Calculated properties

PtAu₂Al [No. 119]
functional: MACE-MPA-0 (machine-learned potential)
remark: doubtful: the cell is unstable against strain in DFT
single-crystal elastic constant C11: -6.35 GPa
single-crystal elastic constant C12: 341.8 GPa
single-crystal elastic constant C13: 142.4 GPa
single-crystal elastic constant C33: 189.6 GPa
single-crystal elastic constant C44: 25.91 GPa

ScCu₅ [No. 191]
functional: LDA
volume: 13 Å³/atom

NaLiAu₂F₈ [No. 12]
functional: TASK
remark: doubtful
hole effective mass (harmonic mean over directions): 3.861 m0

InGaS₃ [No. 36]
functional: r²SCAN+D3(BJ)
computed band-gap energy: 2.3 eV
lab value: InGaS3 (P61): band gap = 2.73 eV (imaging spectroscopic ellipsometry)